Q: What does Boltzmann equation in PET-MAD, on a structure that the potential relaxed and DFT didn't give for AlO6TeY (P312) (temperature: 300)?
A: The MLIP-BTE fraction of phonon thermal conductivity arising from intermode tunneling at 300 K is 1.43 %, the four-phonon scattering rate normalized to the total rate for heat-carrying phonons at 300 K (BTE with MLP force constants) is 2.7 %, the phonon mean free path at which the normalized cumulative κL reaches 0.5 (BTE with an MLFF, T = 300 K) is 46.3 nm, the κL along a at 300 K (MLIP, BTE) is 13.49 W m-1 K-1, the phononic thermal conductivity κph parallel to the crystallographic b axis at 300 K from the BTE with a machine learning potential (MLP) is 13.49 W m-1 K-1 and the c-axis κ_lat at 300 K from Boltzmann transport with a machine-learned force field is 11.21 W m-1 K-1.

Task: estimate the r2SCAN+rVV10 result for BeBr2 (P42/nmc).
Answer: atomic volume 23.7 A^3/atom
Experimentally, BeBr2 (Ibam) has a volume of 26.77 Å³/atom (diffraction).

Task: estimate the r2SCAN result for the Ge3O8Pb(110) surface (Cmmm).
Answer: surface energy γ 0.94 J m⁻²

Task: estimate the HSE06 result for Pm2GeO5 (P21/c) (temperature: 300).
Answer: HSE06 BTE lattice thermal conductivity κL in the best-conducting direction at 300 K 2.52 W m-1 K-1, direction-averaged LTC in the isotopically pure limit at 300 K (phonon BTE at the HSE06 level) 2.17 W m-1 K-1, Γ_4ph/Γ_total of heat-carrying modes (300 K, BTE, HSE06) 7.3 %, phonon mean free path at 50% cumulative lattice thermal conductivity at 300 K (BTE, HSE06) 14.6 nm, aa component of the lattice thermal conductivity tensor at 300 K (phonon Boltzmann equation, DFT-HSE06) 1.82 W m-1 K-1 and κL along b at 300 K (BTE, HSE06) 2.31 W m-1 K-1

Task: estimate the r2SCAN+U result for Ni2O8PdPtZn2 (P2221).
Answer: atomic volume 10.8 A^3/atom

Task: estimate the r2SCANh, of the electrons alone, at long wavelengths result for monoclinic O4WZn.
Answer: n_max − n_min 0.148 and index of refraction 2.145
In the lab, it shows a refractive index of 2.2.

Q: What does r2SCAN, from the Fermi surface give for Mg2Re4Si5 (Ibam)?
A: The mean free-carrier plasma frequency ωpl is 2.14 eV.

Q: What does r2SCAN give for CuSiTe2 (P3m1)?
A: The atomic volume is 24.1 A^3/atom.

Q: What does PBEsol give for As2Ba2ClLa (P-3m1)?
A: The magnetization M is 0.00 μB/atom.

Q: What does HSE06 give for thortveitite (O7Sc2Si2) (C2/m)?
A: The calculated bandgap energy is 6.42 eV.

Q: What does r2SCAN+rVV10, for the best-conducting or the mean polarisation give for CuS4Sn2 (Fd-3m)?
A: The energy of the lowest-lying plasmon mode for the most conducting or the mean polarization is 1.04 eV.

Task: estimate the optB86b-vdW result for ISb2Te2 (I4/mmm).
Answer: atomic volume 35.2 A^3/atom

Task: estimate the r2SCAN result for the CuGe2P3(010) surface (Imm2).
Answer: surface energy γ 0.86 J m⁻²

Task: estimate the r2SCAN result for Mn2Be6SnAs6 (P-31m).
Answer: calculated density 4.90 g cm⁻³, formation energy ΔEcp relative to the most competing phases 104 meV per atom and E_coh 3.47 eV/atom

Task: estimate the r2SCAN result for KMnCrO4F (Pna21).
Answer: formation energy from the elements -2.26 eV/atom

Task: estimate the HSE06 result for NaGa3(SeO4)2F6 (R-3m).
Answer: formation energy from the elements -1.75 eV/atom

Task: estimate the r2SCAN result for Cu4SnZn3 (Im-3m).
Answer: a* minus b* in the CIE L*a*b* colour space -5.0

Q: What does PBEsol give for Sc2CdC (P4/nmm)?
A: The electron-phonon resistivity at 300 K along the direction of highest conductivity is 31.61 μΩ-cm, the ratio of the resistivity along the least conductive direction to that along the most conductive is 16.11, the electron-phonon resistivity at 77 K in the Ziman approximation is 6.36 μΩ-cm, the relative temperature coefficient of the electron-phonon resistivity, d(ln ρ)/dT, at 300 K is 0.393 % per K, the Drude relaxation time at 300 K is 13.0 fs and the unscreened plasma energy ħω_p calculated with the PBEsol functional is 2.86 eV.

Task: estimate the a thermal average over PBEsol's bands (fitted to HSE06's) result for InGeSe (P-3m1) (carriers: electrons).
Answer: HSE06 conductivity effective mass of electrons 0.095 m0

Q: What does r2SCAN+U give for O7TiV2 (R-3)?
A: The atomic volume is 15.6 A^3/atom.

Q: What does r2SCAN give for CuGa2Zn3 (P4/mmm)?
A: The calculated density is 7.59 g cm⁻³, the formation energy ΔEcp relative to the most competing phases is 105 meV per atom, the E_coh is 2.28 eV/atom and the electronic DOS g(EF) is 0.29 per eV per atom.

Task: estimate the r2SCAN result for O21Se6Sr4V2 (Fdd2).
Answer: magnetization M 0.00 μB/atom

Task: estimate the r2SCAN result for the As6FeNi(100) surface (Pn-3) (non-spin-polarized).
Answer: surface energy γ 1.04 J m⁻²

Task: estimate the r2SCANh, of the electrons alone, at long wavelengths result for BaHg3Ti4O12 (Im-3).
Answer: n_max − n_min 0.000 and index of refraction 2.587